DFT results

B2NP (space group No. 156) by PET-OMAD-S (machine-learned potential) → formation enthalpy -0.35 eV/atom
Cu2ZnSnSe3S (space group Cm) by r2SCAN (remark: without LO-TO splitting) → maximum zone-center phonon frequency (no LO-TO splitting) 309 cm^-1
TaTi3C2 (space group No. 6) by PBEsol → room-temperature resistivity 29.6 μΩ-cm
cristobalite-type germanium(IV) oxide (space group No. 92), (100) in-plane biaxial strain of -1.5%, no out-of-plane cell relaxation by HSE06 → theoretical electronic band gap 5.46 eV [experiment: unstrained GeO2 (rutile, P42/mnm): band gap 4.6 eV (single crystal, spectroscopic ellipsometry)]
Fe2Pt (space group No. 65), cell parameters taken from Fe2Co by PBEsol+DMFT → largest lasting magnetic moment of any d shell in the paramagnetic regime 1.734 μB, maximum equal-time d-shell moment 2.331 μB
DyTi2Co2 (space group No. 139), uniaxial strain ε = +0.75% along [100] by PBEsol+U+SOC → net spin moment 1.03 Bohr magnetons per atom
PbBiO2Cl (space group No. 63) by PBEsol → lowest q = 0 optical phonon frequency ν_opt (minus sign if imaginary) 68.63 cm^-1, average κ_L at 300 K 2.635 W m⁻¹ K⁻¹
MoRh (space group No. 187) by PBEsol → mean density of states in a window of roughly ±0.2 eV centred on E_F 0.926 states/eV per atom, average Fermi velocity 4.926 10⁵ m/s, Voigt–Reuss–Hill shear modulus 123.7 GPa, VRH-averaged elastic modulus E 325.1 GPa, c11 428.2 GPa, c12 246.5 GPa
Cu2MgSnSSe3 (space group Cm) by r2SCAN+rVV10 → formation enthalpy -0.65 eV/atom
NiZnAs (space group P4/nmm) by PBEsol → bulk modulus B 119 GPa
TlGaCl6 (space group No. 148) by BLYP → atomic volume 27.2 Å^3/atom
indium orthophosphate (InPO4) (space group No. 63), cell parameters taken from BiPO4 by GW (G0W0@PBEsol) → theoretical electronic band gap 2.40 eV [experiment: unstrained InPO4 (orthorhombic, Cmcm): band gap 4.5 eV]